According to HSE, TiNb2 (I4/mmm) has a cell volume per atom of 17.6 Å^3/atom.
At the GGA-PBEsol level, CrAs₂ (Pnnm) (remark: not the ground state) shows a compression modulus of 118 GPa.
At the PET-OMAD-S (machine-learned potential) level, ordered MoGe₀.₄Si₀.₆ (P4/mmm) shows an elastic tensor component C44 of 65.32 GPa, a VRH Poisson's ratio of 0.401, a longitudinal wave velocity of the polycrystalline aggregate of 5.634 km s⁻¹, a polycrystalline transverse sound velocity of 2.286 km s⁻¹ and a Debye temperature derived from elastic moduli of 319.1 K.
At the GGA-PBEsol level, Li₂BaMg₂Si₂ (R-3m) shows an electronic density of states near the Fermi level (within about 0.2 eV) of 0.136 states/eV per atom.
According to GGA-PBEsol, Y2Pd4AlGa3 (Amm2) has a lowest optical-branch frequency at the BZ center (negative for an imaginary mode) of 54.53 cm-1.
At the PET-MAD-S 1.6 (machine-learned potential) level, ScAgCuZn (F-43m) shows an E_form of -0.23 eV atom⁻¹.
According to MACE-MPA-0 (machine-learned potential), PdPtAgGa (I4/mmm) (biaxial ε∥ = -2%, (001) plane) (remark: without LO-TO splitting) has an ω_max(Γ) of 195 cm-1.
According to HISS, TaAlCu₄ (F-43m) has an electronic density of states near the Fermi level (within about 0.2 eV) of 0.695 states/eV per atom.
At the GGA-PBEsol level, CdZn3Se4 (P-4m2) (+0.75% biaxial strain in the (110) plane) shows a cell volume per atom of 23.8 Å^3/atom.
According to r2SCAN+D3(BJ), Ti₃Te₂ (I4/mmm) has a unit-cell edge length a of 3.498 Å, a cell parameter along the c axis of 17.58 Å, a density of 6.160 g/cm3, a mean distance to the closest neighbouring atom of 2.797 Å and an average distance between Te and its 5 nearest neighbours of 2.797 Å.
At the HSE06+D3(BJ) level, FeTaCSe2 (P3m1) shows an electronic density of states near the Fermi level (within about 0.2 eV) of 0.242 states/eV per atom, a Voigt–Reuss–Hill shear modulus of 52.41 GPa, a modulus of elasticity (Hill average) of 130.9 GPa, an elastic tensor component C11 of 239.3 GPa, an elastic tensor component C12 of 59.83 GPa and an elastic tensor component C13 of 44.32 GPa.
At the TPSS level, HfZrMo2 (P4/mmm) (on the lattice of HfTaMo2) shows an electronic density of states near the Fermi level (within about 0.2 eV) of 1.533 states/eV per atom and an avg. Fermi velocity vF of 4.211 10⁵ m/s.
According to GGA-PBEsol, NaLaSnO4 (P4/nmm) has an elastic tensor component C13 of 87.77 GPa, an elastic tensor component C33 of 163.3 GPa, an elastic tensor component C44 of 25.22 GPa, a VRH Poisson's ratio of 0.350, a longitudinal wave velocity of the polycrystalline aggregate of 5.234 km s⁻¹ and a polycrystalline transverse sound velocity of 2.513 km s⁻¹.
At the PET-OMAD-S (machine-learned potential) level, CdZnPb2As4 (I-4) shows an E_form of 0.07 eV atom⁻¹.
According to HSE, Si2GeSn (Cm) has a calculated energy gap of 0.33 eV.
At the GFN1-xTB (tight binding) level, In2PAs (P3m1) (-1.2% biaxial strain in the (0001) plane) shows a strain energy of 2.687 meV atom⁻¹ and an average of the two in-plane principal stresses (tension taken as positive) of -1.303 GPa.
According to GGA-PBEsol, Ba₂CaSnSe₃S (Pm) has a cell volume per atom of 29.7 Å^3/atom.
At the rSCAN level, Y₂Si₃ (Fdd2) (fixed Sc₂Si₃ cell) shows an electronic density of states near the Fermi level (within about 0.2 eV) of 0.321 states/eV per atom.
At the HISS level, Sr₂Zn (I4/mcm) shows a calculated energy gap of 0.00 eV.
According to HSE, KAu₂PSe₄ (I222) (under 6 GPa) has a calculated lowest direct bandgap of 0.660 eV.
According to optB88-vdW, CaAu₂Ag₂ (I4/mmm) has an E_form of -0.40 eV atom⁻¹.
At the r²SCAN level, HP3-SiS₂ (biaxial ε∥ = +1.6%, (001) plane) shows a unit-cell edge length a of 5.633 Å, a cell parameter along the c axis of 8.551 Å, a density of 2.257 g/cm3, a mean distance to the closest neighbouring atom of 2.137 Å, a shortest S–X distance (X in the first shell) of 2.137 Å and a largest S–ligand distance in the first coordination shell of 2.137 Å. As measured, unstrained SiS2 (I-42d) has a = 5.42, c = 8.718 Å (diffraction). As measured, unstrained SiS2 (Ibam) has a density of 2020 kg/m³, or 2.02 g/cm³ (298 K).
At the HISS level, HfSH₂ (R3m) shows a calculated energy gap of 1.43 eV.
At the GGA-PBEsol level, Hf₄In₂CO (P-3m1) (fixed Ti₄In₂CO cell) shows a phonon resistivity ρph perpendicular to c at T = 300 K of 38.52 μΩ·cm, a phonon resistivity ρph parallel to c at T = 300 K of 93.92 μΩ·cm, an e-ph coupling constant of 0.604 and an average distance an electron travels between collisions at 300 K of 6.059 nm.
According to r²SCAN, Cs₂AgRhCl₆ (P-3m1) (biaxial ε∥ = -1%, (10-10) plane) has a cell parameter along the c axis of 6.481 Å, a density of 3.942 g/cm3, a mean distance to the closest neighbouring atom of 2.651 Å, a shortest Cs–X distance (X in the first shell) of 3.580 Å, a largest Cs–ligand distance in the first coordination shell of 3.639 Å and a perpendicular strain ε⊥ along the (10-10) normal of 0.387 %.
According to CHGNet 0.3.0 (machine-learned potential), ErAuCu₄ (F-43m) (biaxial ε∥ = +2.4%, (001) plane) has a strain energy of 4.985 meV atom⁻¹ and an average of the two in-plane principal stresses (tension taken as positive) of 2.057 GPa.
At the HSE12 level, CsRb₅Cl₂Br₄ (C2/m) shows a longitudinal wave velocity of the polycrystalline aggregate of 2.639 km s⁻¹, a polycrystalline transverse sound velocity of 1.468 km s⁻¹ and a Debye temperature derived from elastic moduli of 140.7 K.
According to DD-r2SCANH, Cs2MoOF5 (I4mm) has a magnetization M of 0.11 μB per atom.
At the r²SCAN level, CsScS₂ (R-3m) shows a cell volume per atom of 25.9 Å^3/atom.
According to r²SCAN, SrMgRh2N2 (P4/mmm) has a cell volume per atom of 16.1 Å^3/atom.
According to r²SCAN, LaRuRhP₂ (I-4m2) has a product of resistivity and electron mean free path along the c direction of 15.41 10⁻¹⁶ Ω m².
At the GGA-PBEsol level, Y₃ScO₆ (R-3) (+2% strain along the [11-20] axis, no transverse cell relaxation) shows an ε(0) of 14.6.